1. zirconium nitride fluoride (ZrNF) (No. 14), (1 0 0) face, terminated by F over Zr, from the bulk band edges: r2SCAN E_vac − E_VBM 5.81 eV
2. Ge(SeO₃)₂ (No. 14), Hᵢ: r2SCAN with HSE06 band edges unpaired-spin count for q = +1 0.00, unpaired-spin count for q = 0 1, unpaired-spin count for q = -1 0.00
3. MgAlO(PO4) (P21/c), (100) surface, ending in Mg over O: r2SCAN surface energy σ 1.25 J/m²
4. GST (Ge₂Sb₂Te₅) (No. 8), (2 0 1̄) face, terminated by Te over Ge: r2SCAN+rVV10 work function Φ 4.77 eV; vs experiment: Ge2Sb2Te5 (metastable rock salt, Fm-3m): work function 5.1 eV (film, (111) face, laser photoemission)